Calculated properties

[HSE06@PBE] monoclinic ordered Sn0.5Ge0.5O2 (P2_1/c), (010) surface, 9.4 Å thick film: computed smallest direct gap = 3.051 eV
[LDA] triclinic PdBiSb (P-1), (100) surface, 8.0 Å thick film: work function = 4.7 eV
[PET-OMat-S (machine-learned potential)] trigonal PtPd2 (P-3m1), Ni_Pd (next to 12 Pd), 1/16 substitution: substitution energy = 0.1 eV
[PBE] MoGeSi (I4mm), (110) surface, 11.4 Å film (remark: doubtful: it includes the strain energy of another functional's geometry): surface energy = 1.9 J/m2
[HSE06@PBE] wurtzite gallium phosphide (P6_3mc), (11-20) surface, 3.8 Å thick film: computed smallest direct gap = 2.765 eV; vs lab value: GaP (wurtzite, P63mc): band gap = 2.13 eV (nanostructure, 4 K)
[HSE06@PBE] orthorhombic perovskite sodium zinc fluoride, (001) surface, 8.1 Å thick film: electron affinity = 3.1 eV
[LDA] orthorhombic ordered Ge0.125Si0.875 (Amm2), Si_i^{0}, 32-atom supercell, Si-rich conditions (remark: doubtful: it includes the strain energy of another functional's geometry): formation energy = 3.0 eV
[LDA] silicon-I, (001) surface, film thickness: 16.3 Å, termination: H: ionization energy = 5.0 eV
[PBEsol] TiVC2 (P4/mmm): density of states within about 0.2 eV of the Fermi level = 0.411 states/eV per atom, mean Fermi velocity = 4.461 10⁵ m/s, shear modulus (Hill average) = 213.6 GPa, Young's modulus (Hill average) = 516.7 GPa, elastic constant C11 = 567.7 GPa, elastic constant C12 = 191.4 GPa
[LDA] SnPtSe2S2, 2D sheet (remark: doubtful: it includes the strain energy of another functional's geometry): formation energy = -0.4 eV/atom
[PBEsol] osbornite (titanium nitride), (001) surface, 10.6 Å thick film: work function = 3.0 eV; vs lab value: TiN (Fm-3m): work function = 3.74 eV (approximate value)
[vdW-DF-cx] monoclinic La5YO9 (Cm), Li_i^{0}, periodic cell with 30 atoms (remark: doubtful: the run may have ended in a false, metastable or unconverged electronic or spin state): computed widest gap near the Fermi level = 3.383 eV, computed gap between filled and empty levels = 0.000 eV
[HSE06@PBE] orthorhombic cadmium selenite (Pnma), Sb_Se, 12.5% Sb doping: computed widest gap near the Fermi level = 2.397 eV, computed gap between filled and empty levels = 1.194 eV, net spin moment of the cell = 1 μB, largest spin moment on one atom = 0.208 μB
[r2SCAN] monoclinic ordered Ta0.5Nb0.5As0.5P0.5 (Pc), (010) surface, 14.5 Å thick film: electron affinity = 3.9 eV
[LDA] tetragonal Ti2Nb2C3N (I4/mmm): volume = 10 Å³/atom
[PBEsol] zinc-blende gallium antimonide, (110) surface, 8.6 Å thick film: ionization energy = 4.5 eV; vs lab value: ionisation energy = 4.76 eV (single crystal, (110) face, photoelectric threshold)
[r2SCAN] rhombohedral RhCo (R-3m), (11-20) surface, 9.1 Å thick film (remark: doubtful: it includes the strain energy of another functional's geometry): surface energy = 2.3 J/m2
[r2SCAN] trigonal NbPtSSe3 (P3m1), Se_S^{0}, 24 atoms per supercell, pure elements as reference (remark: doubtful: it includes the strain energy of another functional's geometry): formation energy = 0.4 eV
[PBEsol] TaNb2C3 (I4/mmm), (001) surface, 6.7 Å film: work function = 3.6 eV
[PET-OMAD-S (machine-learned potential)] tetragonal CuZnAl4 (I422), (100) surface, 12.2 Å thick film: surface energy = 1.1 J/m2
[PBEsol] monoclinic PdPTe (Cm), H_i^{0}, 24 atoms per supercell, pure elements as reference (remark: doubtful: it includes the strain energy of another functional's geometry): formation energy = 0.3 eV
[LDA] tetragonal Pd3Cu (I4/mmm), Pd_Cu^{0}, 32-atom supercell, Pd-rich conditions (remark: doubtful: it includes the strain energy of another functional's geometry): formation energy = 0.0 eV
[PBE] Al2PAs (R3m), Pb substituting for Al (next to 3 As and 1 P), under -1% of biaxial strain in the (0001) plane ({111} on the underlying cubic axes), 1 in 14 (remark: doubtful: the moment doesn't fit the electron count, so bands are partly filled on this k-mesh): net spin moment of the cell = 0.546 μB, largest spin moment on one atom = 0.129 μB
[PBEsol+D3] rhombohedral bismuth selenide (R-3m), 2D sheet, 2 monolayers: electron affinity = 5.2 eV